First-principles data

With rev-vdW-DF2, we obtain for intermetallic Nb₄CuAg (space group P4mm) (remark: doubtful: it includes the strain energy of another functional's geometry) an excess enthalpy over a mechanical mixture of P4/nmm Nb₂Cu and P4/nmm Nb₂Ag of 10.31 meV atom⁻¹.
With r2SCAN meta-GGA, we obtain for CsVTeSe₂ (space group P1̄) (remark: doubtful: two programs disagree under PBEsol) a unit-cell edge length c of 8.018 Å.
Measurements on unstrained MgGeO3 (Pbca) find an optical gap of 5.68 eV (polycrystal, 295 K, diffuse reflectance). Calculations on CaIrO3-type magnesium metagermanate (uniaxially strained by +0.75% along [010]) with HLE17 yield a computed min. direct gap of 3.266 eV.
With DFT (PBEsol), we obtain for rubidium iron ruthenium oxide (Rb₂FeRuO₆) (space group R3m) a N(E) within ~0.4 eV of EF of 0.295 states/eV per atom, an electron spin polarization in an energy window around EF of -13.75 %, an arithmetic mean of the Voigt and Reuss shear moduli of 36.09 GPa, a Hill-averaged Young's modulus of 91.61 GPa, a highest Gamma-point phonon wavenumber of the calculated cell of 693.0 1/cm and a largest local magnetic moment (spin contribution) of 1.121 Bohr magnetons.
Calculations on aluminium vanadate (space group P2/c) with DFT (PBEsol) yield an effective mass of electrons of 1.88 m0.
Calculations on MnSnS4 (space group P2/m) (+3% shear strain between [010] and [001]) with rVV10 yield a lowest zone-centre optic mode frequency (negative when imaginary) of 93.82 1/cm.
With optB88-vdW, we obtain for chromium carbide (CrC₄) (space group P4/mnc) a total magnetic moment per atom of 0.5 μB/atom.
Calculations on Ga₂ScAsS₃ (space group Cm) with MGGAC (remark: doubtful) yield a harmonic mean of the directional hole effective masses of 0.622 m0.
With SevenNet-l3i5 (machine-learned potential), we obtain for lanthanum titanium bismuth oxide (LaTiBiO₆) (space group P312) a lowest zone-centre optic mode frequency (negative when imaginary) of 76.89 1/cm.
Calculations on Si3GeSn2 (space group I-4m2) (+2% biaxial strain in the (001) plane) with DFT-LDA yield a volume of 25 Å3/atom.
With HSE06 hybrid DFT, we obtain for titanium copper germanide (Ti₂CuGe) (space group P4/mmm) (-1% isotropic strain within the (001) plane) a volume of 15 Å3/atom.
With HSE12s, we obtain for intermetallic ScAg₂Ga₂ (space group I4/mmm) (in the YAg₂Ga₂ lattice) a N(E) within ~0.2 eV of EF of 0.438 states/eV per atom.
Calculations on dizirconium carbide (space group P3̄m1) with DFT-LDA yield a volume of 17 Å3/atom.
Calculations on intermetallic Y₂ZrZn₃ (space group C2/m) with DFT-LDA yield a volume of 19 Å3/atom.
Calculations on Al₃P₂As (space group P3m1) (uniaxially strained by +1.5% along [11̄00]) with HSE06+BSE yield a refractive index at 589 nm including excitonic effects of 3.224.
Calculations on intermetallic Nb₂Pd (space group P4/nmm) with HSE06 hybrid DFT yield a lowest zone-centre optic mode frequency (negative when imaginary) of 66.01 1/cm.